DFT results

We ran SevenNet-0 (machine-learned potential) on SrCu₄In [F4̄3m] and found that its heat of formation is -0.08 eV atom⁻¹.

We ran r2SCAN on rhombohedral LaCuO₃ (+1.2% uniaxial strain along [11-20]) (remark: doubtful: two programs disagree under PBEsol) and found that its lattice parameter c is 13.22 Å and its first-shell La bond distance (max.) is 2.873 Å. When unstrained LaCuO3 (R-3c) is measured, a = 5.499, c = 13.217 Å (diffraction).

We ran r²SCAN+SOC on ScTaB₄ [Immm] and found that its electronic density of states near the Fermi level (within about 0.2 eV) is 0.119 states/eV per atom.

When Mg₃Pd₂Ag₃ [P6̄2m] is calculated with SevenNet-0 (machine-learned potential), the atomic volume is 17.9 A^3/atom.

When strontium carbonate (SrCO₃) [R3m] is calculated with BEEF-vdW, the mh* (harmonic average over directions) is 2.093 mₑ, the VRH shear modulus G is 27.47 GPa, the aggregate Young's modulus Y (VRH) is 69.03 GPa, the elastic tensor component C11 is 125.9 GPa and the elastic tensor component C12 is 38.59 GPa. In the lab, SrCO3 (Pnma) shows a shear modulus of 31 GPa (Brillouin scattering).

When Sr2InSbO6 [C2/m] is calculated with r2SCAN, the calculated band gap is 2.57 eV. Experimentally, Sr2InSbO6 (P21/c) has a band gap of 4.2 eV (powder, diffuse reflectance).

When Ag₃Cu [Pmm2] is calculated with r2SCAN, the electronic density of states near the Fermi level (within about 0.2 eV) is 0.289 states/eV per atom, the avg. Fermi velocity vF is 12.04 10⁵ m/s, the Drude plasma energy ħω_p averaged over directions is 8.907 eV and the direction-averaged resistivity scaling figure of merit (ρ0λ) is 8.196 10⁻¹⁶ Ω m².

We ran PET-OMAD-S (machine-learned potential) on NbW₅Ta₂ [I4/mmm] and found that its lowest zone-center optical phonon frequency (negative if imaginary) is 130.9 cm-1.

When BaIn₂SnO₆ [R3] is calculated with PBEsol (remark: doubtful), the static dielectric constant is 14.2.

We ran r2SCAN on Mg2ZrO4 [C2/m] and found that its mh* (harmonic average over directions) is 0.992 mₑ.

When Co₄HfNbSi₄ [Cmmm] is calculated with BLYP, the heat of formation is -0.47 eV atom⁻¹.

We ran r²SCAN+D4 on Mg₂ZnO₃ [Cc] and found that its mean electronic dielectric constant ε∞ is 3.213 and its mean long-wavelength refractive index is 1.793.

We ran PBEsol on Rb₂SCl₄I₂ [I4/mmm] and found that its calculated direct band gap is 0.806 eV.

We ran r2SCAN on Cd4PbTe5 [R3m] and found that its atomic volume is 37.5 A^3/atom.

When BaLa [P3̄m1] is calculated with HSE06, the K0 is 15 GPa.

We ran HSE06 on NaHClBr [Cm] (+0.75% biaxial strain in the (100) plane) and found that its calculated direct band gap is 5.739 eV.